First-principles data

We ran DFT-r2SCAN on AlSc2N3 (space group C2/m, #12) and found that its a-axis lattice constant is 15.99 angstrom, its unit-cell edge length b is 3.091 angstrom, its c-axis length is 5.355 angstrom, its density is 4.233 g/cm3 and its mean nearest-neighbour distance is 2.165 angstrom. When ordered In0.5Ga0.5Se0.75Te0.25 (space group P3m1, #156) is calculated with r2SCAN+D3(BJ), the a-axis lattice constant is 3.964 angstrom, the c-axis length is 33.44 angstrom, the density is 5.355 g/cm3 and the mean nearest-neighbour distance is 2.584 angstrom. We ran DFT-PBE on ordered In1.5Al0.5O3 (space group R3, #146) ((0001) plane strained biaxially by -1.2%) and found that its a-axis lattice constant is 5.327 angstrom, its c-axis length is 14.41 angstrom, its density is 6.574 g/cm3, its mean nearest-neighbour distance is 2.005 angstrom, its shortest O nearest-neighbour distance is 1.923 angstrom and its longest center-to-vertex distance in the O coordination polyhedron is 2.297 angstrom. When Zr2Mo3C3Sn2 (space group P3m1, #156) is calculated with DFT-PBE, the a-axis lattice constant is 3.359 angstrom, the c-axis length is 18.57 angstrom, the density is 6.806 g/cm3, the mean nearest-neighbour distance is 2.297 angstrom, the shortest Zr nearest-neighbour distance is 2.819 angstrom and the longest center-to-vertex distance in the Zr coordination polyhedron is 3.359 angstrom. We ran PBE+U on Eu3Pd4Ag2Sb5 (space group Pmmn) and found that its a-axis lattice constant is 4.556 angstrom, its unit-cell edge length b is 13.78 angstrom and its c-axis length is 10.72 angstrom. When Pt3Pd2Ni3Si4 (space group Pm) (+1% uniaxial strain along [001]) is calculated with DFT-PBE, the a-axis lattice constant is 6.290 angstrom, the unit-cell edge length b is 3.570 angstrom, the c-axis length is 7.252 angstrom, the density is 11.08 g/cm3, the mean nearest-neighbour distance is 2.351 angstrom and the shortest Si nearest-neighbour distance is 2.216 angstrom. We ran DFT-PBEsol on Cu2AsBr (space group P3m1, #156) (-1.5% strain applied along the [11-20] axis) and found that its a-axis lattice constant is 3.569 angstrom, its c-axis length is 7.265 angstrom, its density is 5.919 g/cm3, its mean nearest-neighbour distance is 2.326 angstrom, its shortest Cu nearest-neighbour distance is 2.249 angstrom and its longest center-to-vertex distance in the Cu coordination polyhedron is 2.473 angstrom. We ran DFT-PBEsol on NaLiNb2O6 (space group R3) (-2% uniaxial strain along [0001]) and found that its a-axis lattice constant is 5.363 angstrom, its c-axis length is 13.52 angstrom, its density is 4.610 g/cm3, its mean nearest-neighbour distance is 1.961 angstrom, its shortest O nearest-neighbour distance is 1.886 angstrom and its longest center-to-vertex distance in the O coordination polyhedron is 2.290 angstrom. When Hf2V (space group P-3m1, #164) ((0001) plane strained biaxially by +2%) is calculated with DFT-PBE, the a-axis lattice constant is 3.206 angstrom, the c-axis length is 13.57 angstrom, the density is 11.21 g/cm3, the mean nearest-neighbour distance is 2.803 angstrom, the shortest Hf nearest-neighbour distance is 2.843 angstrom and the longest center-to-vertex distance in the Hf coordination polyhedron is 3.206 angstrom. As measured, unstrained ZrO2 (tetragonal, P42/nmc) has a = 5.11 Å (face-centred fluorite-type cell) and a density of 6.05 g/cm³ (ceramic, Y2O3-stabilised (Y-TZP)). When zirconium oxide (space group P42/nmc, #137) (-2% strain applied along the [110] axis) is calculated with DFT-PBEsol, the a-axis lattice constant is 3.561 angstrom, the c-axis length is 5.197 angstrom, the density is 6.213 g/cm3, the mean nearest-neighbour distance is 2.069 angstrom, the shortest O nearest-neighbour distance is 2.069 angstrom and the longest center-to-vertex distance in the O coordination polyhedron is 2.069 angstrom. When ordered Mg0.2Cd0.4Zn0.4O (space group C2/m, #12) is calculated with DFT-PBE, the a-axis lattice constant is 10.00 angstrom, the unit-cell edge length b is 4.552 angstrom, the c-axis length is 7.114 angstrom, the density is 6.605 g/cm3, the mean nearest-neighbour distance is 2.153 angstrom and the conventional unit cell angle β is 134.4 °. When Rb2Cu3VF10 (space group C2/m, #12) is calculated with PBE+U, the a-axis lattice constant is 10.76 angstrom, the unit-cell edge length b is 7.522 angstrom, the c-axis length is 7.261 angstrom and the conventional unit cell angle β is 121.6 °. We ran rev-vdW-DF2 on Sc2Ge2Te5 (space group P-3m1, #164) and found that its a-axis lattice constant is 4.170 angstrom, its c-axis length is 17.06 angstrom, its density is 5.646 g/cm3 and its mean nearest-neighbour distance is 2.917 angstrom. We ran rVV10 on PbMnCl6 (space group Pmma, #51) and found that its a-axis lattice constant is 6.443 angstrom, its unit-cell edge length b is 10.76 angstrom, its c-axis length is 6.160 angstrom, its density is 3.693 g/cm3 and its mean nearest-neighbour distance is 2.597 angstrom. When Ru (P63/mmc) is measured, a = 2.705, c = 4.281 Å (hcp (A3), 293 K) and the density is 12.2 g/cm³ (at STP). When hcp ruthenium metal (space group P63/mmc, #194) is calculated with DFT-PBEsol, the a-axis lattice constant is 2.691 angstrom, the c-axis length is 4.241 angstrom, the density is 12.62 g/cm3, the mean nearest-neighbour distance is 2.629 angstrom and the shortest Ru–X distance (X any atom) is 2.629 angstrom. When ordered CdS0.25Se0.5Te0.25 (space group Pm, #6) ((010) plane strained biaxially by +0.75%) is calculated with DFT-PBEsol, the a-axis lattice constant is 7.108 angstrom, the unit-cell edge length b is 4.293 angstrom, the c-axis length is 7.550 angstrom, the density is 5.530 g/cm3, the mean nearest-neighbour distance is 2.607 angstrom and the shortest Te nearest-neighbour distance is 2.771 angstrom. We ran DFT-PBEsol on an isolated sheet of carbon and found that its a-axis lattice constant is 2.459 angstrom, its mean nearest-neighbour distance is 1.419 angstrom and its thickness excluding van der Waals radii is 0.000 angstrom. We ran DFT-PBEsol on an isolated sheet of Hf2TaS2Se4 and found that its a-axis lattice constant is 3.563 angstrom, its unit-cell edge length b is 18.53 angstrom, its mean nearest-neighbour distance is 2.557 angstrom, its thickness excluding van der Waals radii is 3.262 angstrom, its shortest Ta nearest-neighbour distance is 2.461 angstrom and its longest center-to-vertex distance in the Ta coordination polyhedron is 2.604 angstrom. When ScSn2BiO6 (space group Imm2, #44) (at 6 GPa) is calculated with DFT-PBE, the a-axis lattice constant is 5.886 angstrom, the unit-cell edge length b is 8.159 angstrom, the c-axis length is 5.958 angstrom, the density is 6.818 g/cm3, the mean nearest-neighbour distance is 2.068 angstrom and the shortest O nearest-neighbour distance is 1.969 angstrom. When CdZn5S3Se3 (space group Cm, #8) ((100) plane strained biaxially by +3%) is calculated with DFT (LDA), the a-axis lattice constant is 18.97 angstrom, the unit-cell edge length b is 3.997 angstrom, the c-axis length is 6.958 angstrom, the density is 4.899 g/cm3, the mean nearest-neighbour distance is 2.377 angstrom and the shortest Se nearest-neighbour distance is 2.403 angstrom. In experiments on LaNiAs (P63/mmc), a = 4.162, c = 16.361 Å (X-ray diffraction). We ran DFT-PBE on LaNiAs (space group P63/mmc, #194) and found that its a-axis lattice constant is 4.186 angstrom and its c-axis length is 16.34 angstrom. We ran DFT-PBEsol on RuFe2Pt (space group P4/mmm, #123) ((001) plane strained biaxially by -0.5%) and found that its a-axis lattice constant is 3.809 angstrom, its c-axis length is 3.525 angstrom, its density is 13.24 g/cm3, its mean nearest-neighbour distance is 2.595 angstrom, its shortest Fe nearest-neighbour distance is 2.595 angstrom and its longest center-to-vertex distance in the Fe coordination polyhedron is 2.694 angstrom. Measurements on unstrained CoFe (phase not stated) find a density of 8031 kg/m³, or 8.031 g/cm³. We ran DFT-PBEsol on CoFe (space group Cmmm, #65) (+0.75% strain applied along the [001] axis) and found that its a-axis lattice constant is 2.775 angstrom, its unit-cell edge length b is 4.000 angstrom, its c-axis length is 3.986 angstrom, its density is 8.615 g/cm3, its mean nearest-neighbour distance is 2.429 angstrom and its shortest Fe nearest-neighbour distance is 2.429 angstrom. When Fe2RhNi (space group P4/mmm, #123) (+1.5% strain applied along the [001] axis) is calculated with DFT-PBE, the a-axis lattice constant is 3.004 angstrom, the c-axis length is 11.17 angstrom, the density is 9.004 g/cm3, the mean nearest-neighbour distance is 2.525 angstrom, the shortest Fe nearest-neighbour distance is 2.470 angstrom and the longest center-to-vertex distance in the Fe coordination polyhedron is 2.612 angstrom.